According to r2SCAN, Sn substituting for In in Sm3InN (Pm-3m) (1 in 8) has a density of states within about 0.4 eV of the Fermi energy of 1.639 states/eV per atom, a DOS spin polarization near E_F of 62.23 %, a net μ_spin per cell of 136.1 μ_B and a highest spin moment of any atom of 5.399 μ_B.

As measured, Cd0.6Zn0.4Se (alloy, hexagonal wurtzite, P63mc) has a band gap of 2.2 eV (film, 300 K, optical transmission). At the LDA (VWN) level, monoclinic ordered Cd0.6Zn0.4Se (No. 8) shows a calculated band-gap energy of 0.4 eV.

At the PBEsol level, CeP2 (P21/c) shows a length of lattice vector a of 4.004 Å, a unit-cell edge length b of 6.203 Å, a c lattice constant of 9.888 Å, a density of 5.719 g/cm3, a mean nearest-neighbor separation of 2.432 Å and a conventional unit-cell parameter β of 107.2 °.

At the mBEEF level, a sheet of In3Ga3SSe5 (Cm) (2 layers) (remark: doubtful) shows a conduction band minimum below the vacuum level of 4.3 eV.

According to r2SCAN, tetragonal ordered Mg0.5Cd0.5Se (No. 122) has a m_e* of 0.18 m_0.

According to HSE06, the (010) surface of ZnWO4 (P21/c) (4.7 Å film) has an IP of 8.2 eV.

According to HISS, substitutional Si on the Ge site (site 2 of 4) in orthorhombic Y3Mn2Ge7 (No. 65) (dopant: Si, 7.14%) has a density of states within about 0.4 eV of the Fermi energy of 0.363 states/eV per atom.

At the r2SCAN level, triclinic BaNi3Ga2 (No. 2) shows a density of states within about 0.4 eV of the Fermi energy of 0.657 states/eV per atom.

According to r2SCAN+rVV10, the monoclinic Hf2CoNi6 (001) surface (No. 12) (17.8 Å thick film) has a magnetic moment of 0.3 μB/atom.

At the HSE06 level, the (11-20) surface of LaPt2Ga (P63/mmc) (10.9 Å film) (remark: doubtful: it includes the strain energy of another functional's geometry) shows a specific surface energy of 1.2 J m-2.

According to PBEsol, tetragonal Ir5CuAl4 (No. 123) has an enthalpy of formation of -0.7 eV atom⁻¹.

According to PET-OMAD-S (machine-learned potential), orthorhombic TiIr5 (No. 65) has a mean atomic volume of 14 Å3/atom.

According to LDA, substitutional P on the C site in a sheet of Nb2CSe2 (1 out of 9) has a work function Φ of 5.2 eV.

At the r2SCAN level, neutral antisite Ag on the Sn sublattice in tetragonal BaAgSn (No. 129) (pure-element reservoirs, 24-atom supercell) shows an E_form of 0.8 eV.

According to PBEsol, substitutional Fe on the Pt site (site 1 of 3) in tetragonal Co4Pt5Zn (No. 123) (dopant: Fe, 20%) has a length of lattice vector a of 2.728 Å, a c lattice constant of 17.14 Å, an average bond length at the dopant site (12 nearest neighbors) of 2.500 Å and a change in cell volume per atom of -3.042 %.

According to r2SCAN, a neutral Al vacancy (site 1 of 2) in Sr3Al2Hf3O12 (R3) (40-atom cell) has a net μ_spin per cell of 3 μ_B and a highest spin moment of any atom of 0.695 μ_B.

At the vdW-DF-cx level, the trigonal ordered In0.5Ga0.5P (11-20) surface (No. 156) (4.0 Å thick film) (remark: doubtful: it includes the strain energy of another functional's geometry) shows a specific surface energy of 0.7 J m-2.

At the r2SCAN level, neutral antisite Ga on the Rh sublattice (site 1 of 2) in tetragonal MnRh2Ga4 (No. 123) (pure-element reservoirs, 28-atom supercell) shows an E_form of 2.1 eV.

According to PBEsol+DMFT, Pt3Ni5 (R3m) has a largest long-lived d-shell local moment in the paramagnetic state of 0.472 μ_B and a maximum short-time (τ = 0) d-shell moment of 1.065 μ_B.

According to r2SCAN+rVV10, the monoclinic UPb2TeO8 (001) surface (No. 14) (4.0 Å thick film) has a specific surface energy of 0.8 J m-2.

At the HSE06 level, cubic Y3Fe4Ga4 (No. 217) (remark: doubtful: it includes the strain energy of another functional's geometry) shows an enthalpy of formation of -0.2 eV atom⁻¹.

According to r2SCAN, substitutional Mo on the Sb site in double perovskite Ba2YSbO6 (No. 225) (1 out of 4) has a net μ_spin per cell of 1 μ_B and a highest spin moment of any atom of 0.616 μ_B.

At the HSE06 level, tetragonal ordered YCd0.5Mg0.5AsO (No. 115) shows a mean atomic volume of 19 Å3/atom.

At the PET-OMAD-S (machine-learned potential) level, Na substituting for Ca (20-fold site) in Ca3Pd2Au7 (C2/m) (1 in 9) shows a substitution energy of 1.6 eV.

According to rVV10, a neutral Li interstitial in TiSn2Pt2Se10 (P3m1) (45-atom cell, from the pure elements) has an E_form of -1.6 eV.

At the HSE06+D3 level, monoclinic ordered Sc2Se1.5Te1.5 (No. 12) shows a mean atomic volume of 27 Å3/atom.

According to HSE06, the monoclinic LuO2 (010) surface (No. 12) (7.1 Å thick film) has a conduction band minimum below the vacuum level of 1.4 eV.

According to HISS, the monoclinic Au3Ag8 (100) surface (No. 12) (13.1 Å thick film) (remark: doubtful: it includes the strain energy of another functional's geometry) has a specific surface energy of 1.0 J m-2.

According to PBEsol, N substituting for O (3-fold site) in BaNiSe2O8 (R-3) (1 in 32) (remark: doubtful) has a calculated widest band gap in the vicinity of the Fermi level of 0.555 eV.

According to r2SCAN+D3(BJ), a neutral Mo vacancy (site 3 of 4) in Mo4SSe6Te (Pm) (24-atom cell, from the pure elements) (remark: doubtful: the cell, or its vacuum, may be too small for this result) has an E_form of 4.6 eV.

According to r2SCAN+D3(BJ)-ATM, Au substituting for Ag (site 2 of 4) in AgVO3 (P1) (1 in 8) has a calculated widest band gap in the vicinity of the Fermi level of 1.503 eV and a calculated HOMO-LUMO energy gap ΔE_HL of 1.503 eV.

According to r2SCAN, monoclinic Hf4Mn2FeCo5 (No. 12) (remark: doubtful) has an enthalpy of formation of -0.3 eV atom⁻¹.